Formula	Symmetry	Case	Functional	Remark	Result	experiment
Zn4CdO5	I-4, No. 82	(100) slab, 11.0 Å thick layer	r2SCAN+D4	-	electron affinity 4.97 eV	-
TaAu5	P4/mmm	(110) surface, 6.2 Å film	HSE06 hybrid DFT	-	density of states within about 0.2 eV of the Fermi energy 0.438 states/eV per atom	-
Ni5Ge	C2/m, No. 12	-	PET-OMat-S (machine-learned potential)	without LO-TO splitting	highest-frequency Γ mode without LO–TO splitting 286 cm⁻¹	-
D022 Al3Ta	-	Au_Ta center, 1-in-9 replacement	r2SCAN+SOC	-	substitution energy E_sub 1.76 eV	-
TaFe4In	F-43m	neutral In-on-Ta antisite, 24-atom cell, from the pure elements	SevenNet-l3i5 (machine-learned potential)	-	defect formation energy 1.38 eV	-
Cu2Ag3	I4/mmm, No. 139	-	GGA-PBEsol	-	mean atomic volume 14.5 A^3/atom	-
In5P2Sb3	Cm, No. 8	Sn_In center (site 3 of 5), 1-in-15 replacement	optPBE-vdW	doubtful	substitution energy E_sub 0.66 eV	-
A-Gd2O3	-	(11-20) slab, 5.6 Å thick layer	HISS	-	ionization potential 4.84 eV	-
Sn3Hf5B4N4	Cm, No. 8	-	GGA-PBEsol	doubtful: the cell and its end members may not have kept one structure	E_mix (ref. Hf2BN and Sn2BN, both Cmcm) -14.11 meV per atom	-
GeS2	P42/nmc, No. 137	Br_S center, 1-in-16 replacement	rVV10	-	substitution energy E_sub 0.59 eV	-
ScBaP2O8	P-3m1, No. 164	Li_i^{×} center, 36-atom host supercell, chemical potentials taken from the elemental phases	r2SCAN meta-GGA	-	defect formation energy -4.77 eV	-
GaIn4As2Sb3	I-4m2, No. 119	In_Sb^{×} center (site 1 of 2), 30 atoms/cell	GGA-PBEsol	-	calculated electronic gap between occupied and empty levels 0.000 eV	-
AuPt8	I4/mmm, No. 139	Pd_Pt center (next to 1 Au and 11 Pt), 1-in-24 replacement	r2SCAN+SOC	-	density of states within about 0.4 eV of the Fermi energy 1.283 states/eV per atom	-
GaRhHfMg	F-43m, No. 216	In_Ga center, 1-in-8 replacement	r2SCAN meta-GGA	-	density of states within about 0.4 eV of the Fermi energy 0.428 states/eV per atom	-
FeTlBr4	Pnna, No. 52	-	HISS	not the ground state	total magnetic moment per atom 0.83 Bohr magnetons per atom	-
Y4TaN5	I4	-	GGA-PBEsol	-	C33 269.7 GPa; C44 122.8 GPa; ν_VRH 0.193; longitudinal sound speed in the polycrystalline material 6.786 km s⁻¹; v_t (polycrystal) 4.184 km s⁻¹; θ_D from elastic constants 579.5 K	-
W3NbS5Te3	P3m1, No. 156	V_Te^{×} center (site 3 of 3), 36 atoms/cell	rVV10	-	density of states within about 0.4 eV of the Fermi energy 0.214 states/eV per atom	-
Zn4HgS2Te3	R3m, No. 160	(11-20) slab, 6.2 Å thick layer	HSE06 hybrid DFT	-	electron affinity 3.51 eV	-
dugganite-type Mn3Pb3P2TeO14	-	Si_P center, 1-in-4 replacement	HSE06 hybrid DFT	not the ground state	calculated max. energy gap near E_F 2.801 eV; calculated electronic gap between occupied and empty levels 2.801 eV; net spin magnetisation per cell 29 μ_B; largest local spin magnetic moment μ_spin 4.307 μ_B	-
SnCsF2Br	Cm, No. 8	(010) slab, 10.7 Å thick layer	GGA-PBEsol	-	ionization potential 5.64 eV	-
orthorhombic BeSiN2	-	(010) slab, 8.6 Å thick layer	HSE12s	-	calculated VBM–CBM gap 4.90 eV	-
AlZn4Au3Sr2	P-4m2, No. 115	Au_i^{×} center, 30 atoms/cell	OFR2	-	density of states within about 0.4 eV of the Fermi energy 0.430 states/eV per atom	-
SnCu2S3	Imm2, No. 44	(010) slab, 11.4 Å thick layer	HSEsol	doubtful: this k-mesh is coarse for a metal	ionization potential 5.44 eV	SnCu2S3 (Cc): ionisation energy = 5.18 eV (powder, photoemission yield spectroscopy)
Zr3Se4	C2/m, No. 12	(001) slab, 11.8 Å thick layer	GGA-PBEsol	-	surface energy σ 1.27 J/m2	-
Bi2ZnSrCa	Cmc21, No. 36	-	HSE06 hybrid DFT	-	mean atomic volume 32.6 A^3/atom	-
MoSrGeO5	C2/c, No. 15	V_O^{×} center (site 1 of 3), 32 atoms/cell	r2SCAN meta-GGA	doubtful	net spin magnetisation per cell 10 μ_B	-
Ga2ZnCu9	P4/mmm, No. 123	V_Cu^{×} center (site 1 of 4), 48 atoms/cell	SOGGA	-	density of states within about 0.4 eV of the Fermi energy 0.293 states/eV per atom	-
RuK2O2F4	C2/m, No. 12	V_K^{×} center, 36-atom host supercell, chemical potentials taken from the elemental phases	GGA-PBEsol	-	defect formation energy 4.66 eV	-
ReHf14Te10	I4/m, No. 87	-	rVV10	-	density of states within about 0.4 eV of the Fermi energy 0.488 states/eV per atom	-
SrRuGa	-	(101) film, about 8 Å thick (on the ordered crystal's own axes)	MS-PBEl	-	calculated VBM–CBM gap 0.00 eV	-
AgRhMg5	P4/mmm, No. 123	Ru_Rh center, 1-in-4 replacement	BEEF-vdW	-	density of states within about 0.4 eV of the Fermi energy 0.418 states/eV per atom	-
Zr7HfSi8	Cm, No. 8	-	r2SCAN meta-GGA	-	ΔE_f -0.97 eV per atom	-